First-principles data

Calculations on Se-site I (I_Se) in marcasite-type iron diselenide (#58) (1 in 16) with DFT (PBEsol) yield a unit-cell edge length a of 4.787 angstrom, a b-axis lattice constant of 5.730 angstrom, a c-axis length of 3.569 angstrom, an average of the 4 shortest interatomic distances from the doping site of 2.520 angstrom and a relative change in mean atomic volume of 2.846 %.
Calculations on the (112̄0) surface plane of WC-type molybdenum phosphide (6.5 Å film) with DFT (PBEsol) (remark: doubtful: it includes the strain energy of another functional's geometry) yield a surface formation energy of 2.62 J/m2.
With MACE-MPA-0 (machine-learned potential), we obtain for the (100) surface plane of orthorhombic HZO (#65) (3.5 Å film) a surface formation energy of 1.60 J/m2.
With MACE-MPA-0 (machine-learned potential), we obtain for a neutral vacant In site (Va_In) in tetragonal InGaN₂ (#115) (32-atom cell, from the pure elements) a formation energy of 5.00 eV.
Calculations on the (001) surface plane of cubic BaPtSi (#198) (13.3 Å film) with DFT (PBE) yield a work function Φ of 3.00 eV.
Calculations on tetragonal Hf₄CN₂ (#139) with PET-OMat-S (machine-learned potential) (remark: without LO-TO splitting) yield a maximum zone-center phonon frequency (no LO-TO splitting) of 642 cm⁻¹.
With DFT-LDA, we obtain for Ti substituting for Sn in SnPtS3Se (Pm) (1 in 4) a calculated E_gap (HOMO-LUMO) of 0.157 eV.
Calculations on hexagonal Ca₄Sb₂Se (#187) with rSCAN (remark: doubtful: it includes the strain energy of another functional's geometry) yield a heat of formation of -1.36 eV/atom.
With DFT (PBEsol), we obtain for Sn-site Mg (Mg_Sn) in cubic SnSi₃Ge₄ (#215) (1 in 4) a calculated E_gap (HOMO-LUMO) of 0.000 eV.
With PBE+D3(BJ), we obtain for a nanosheet of triclinic arsenic trisulfide (#2) (1 layer) an EA of 3.47 eV.
With HSE06@PBE, we obtain for the (112̄0) surface plane of rhombohedral Cd₂SSe (#160) (4.2 Å film) an ionisation energy of 6.42 eV.
Calculations on orthorhombic KAg₂PS₄ (#23) with DFT (PBE) yield a volume per atom of 23.4 Å³ per atom. Experiment gives KAg2PS4 (I-42m) a volume of 22.56 Å³/atom (diffraction).
Calculations on BaIn2Al2 (Imm2) with DFT (PBE) yield an average DOS within approximately ±0.4 eV of the Fermi level of 0.307 states/eV per atom.
With PBEsol+D3(BJ), we obtain for a nanosheet of 14H-cadmium iodide (#156) (1 layer) an EA of 3.63 eV.
With DFT (PBEsol), we obtain for monoclinic indium oxide (#11) a heat of formation of -1.57 eV/atom. As measured, In2O3 (Ia-3) has a formation enthalpy of -221.3 kcal/mol (298 K).
Calculations on monoclinic Au₃Cd₂ (#12) with PW91 yield a heat of formation of -0.16 eV/atom.